DFT results

Crystal	Symmetry	Case	lab value	Functional	Remark	Result
Sr2Ru4GaGeAs2	Amm2	-	-	r2SCAN+SOC	-	energy of formation -0.63 eV per atom
orthorhombic Cs$_{4}$Au$_{2}$PAs	Amm2, no. 38	-	-	DFT (PBEsol)	-	mean electron mass 0.38 electron masses
CuGe2As3	Imm2	-	-	PET-MAD-S 1.6 (machine-learned potential)	-	energy of formation -0.05 eV per atom
cubic In$_{4}$BiSb$_{3}$	P$\bar{4}$3m, no. 215	uniaxially strained by +2.4% along [001]	-	DFT-LDA	without LO-TO splitting	top optical phonon 171 cm⁻¹
monoclinic GeSi$_{7}$	Cm, no. 8	under biaxial strain of -0.8% in the (001) plane	-	PET-OMAD-S (machine-learned potential)	-	volume 20.1 Å³ per atom
SrLaAg2Ga2	P-3m1	+2.4% uniaxial strain along [11-20]	-	PET-OMAD-S (machine-learned potential)	without LO-TO splitting	top optical phonon 163 cm⁻¹
Ca2MgIn3Zn4	C222	-	-	r2SCAN meta-GGA	-	volume 22.2 Å³ per atom
zinc-blende InSb	F-43m	-	volume 33.85 Å³/atom (diffraction)	r2SCAN meta-GGA	-	volume 35.3 Å³ per atom
trigonal V$_{5}$Mo	P$\bar{3}$m1, no. 164	under biaxial strain of +1.2% in the (0001) plane	-	HISS	doubtful: it relaxed to a cell whose proportions differ from the given one's by over 8%	density of states within about 0.2 eV of the Fermi level 0.880 states/eV per atom; energy relative to the unstrained cell 1.420 meV/atom; mean in-plane stress, positive in tension 1.623 GPa
monoclinic Y$_{2}$BiSbS$_{6}$	Pm, no. 6	-	-	r2SCAN meta-GGA	doubtful	hole mass (harmonic mean over directions) 0.733 m_e
tetragonal CaGa$_{3}$Al	I4mm, no. 107	P = 8 GPa	-	DFT (PBEsol)	without LO-TO splitting	top optical phonon 411 cm⁻¹
RbK3Na2As2	P3m1	uniaxial strain ε = -3% along [11-20]	-	DFT (PBEsol)	without LO-TO splitting	top optical phonon 177 cm⁻¹
PtPd2Zn	Pmmm	on the lattice of PtPd2Al	-	HSE06 hybrid DFT	-	density of states within about 0.4 eV of the Fermi level 0.624 states/eV per atom
tetragonal BaTa$_{2}$P$_{2}$	I4/mmm, no. 139	cell parameters taken from BaV$_{2}$P$_{2}$	-	HSE06 hybrid DFT	-	calculated band gap 0.00 eV
monoclinic Ag$_{5}$Sn	P2/m, no. 10	-	-	DFT-LDA	-	density of states within about 0.4 eV of the Fermi level 0.298 states/eV per atom
Mg4Pt2GaGe	P-6m2	-	-	r2SCAN+SOC	-	volume 17.6 Å³ per atom
trigonal Pd$_{9}$Al$_{2}$Cd	P$\bar{3}$m1, no. 164	cell parameters taken from Pd$_{9}$CdIn$_{2}$	-	MS-B86bl	-	density of states within about 0.4 eV of the Fermi level 0.838 states/eV per atom
cubic MgY$_{3}$N	Pm$\bar{3}$m, no. 221	-	-	r2SCAN meta-GGA	without LO-TO splitting	top optical phonon 328 cm⁻¹
W2S3Te	P3m1	-1% uniaxial strain along [11-20]	-	vdW-DF2	-	energy relative to the unstrained cell 1.090 meV/atom; uniaxial stress, positive in tension -1.561 GPa
Sc2SbTe	R-3m	-	-	HSE06 hybrid DFT	-	density of states within about 0.2 eV of the Fermi level 0.425 states/eV per atom; mean Fermi velocity 5.801 10⁵ m/s
cubic trihafnium tetranitride	I$\bar{4}$3d, no. 220	+3% axial strain along [110] at fixed cross-section	unstrained Hf3N4 (cubic Th3P4 type, I-43d): band gap 1.8 eV (nearly direct; spectroscopy combined with theory, soft X-ray spectroscopy)	r2SCAN meta-GGA	-	calculated smallest direct gap 1.370 eV
cubic TaVMoRh	F$\bar{4}$3m, no. 216	-	-	PET-OMat-S (machine-learned potential)	-	energy of formation -0.23 eV per atom
tetragonal CuTlTe$_{2}$	I$\bar{4}$2d, no. 122	-	-	PET-MAD-S 1.6 (machine-learned potential)	-	shear modulus (Hill average) 18.23 GPa; Young's modulus (Hill average) 48.23 GPa; elastic constant C11 59.10 GPa; elastic constant C12 38.46 GPa; elastic constant C13 38.70 GPa; elastic constant C33 58.73 GPa
tetragonal LaSc$_{2}$Ga$_{2}$	I4/mmm, no. 139	-	-	DFT (PBEsol)	-	density of states within about 0.2 eV of the Fermi level 0.868 states/eV per atom; shear modulus (Hill average) 37.11 GPa; Young's modulus (Hill average) 94.20 GPa; elastic constant C11 91.68 GPa; elastic constant C12 57.41 GPa; elastic constant C13 47.44 GPa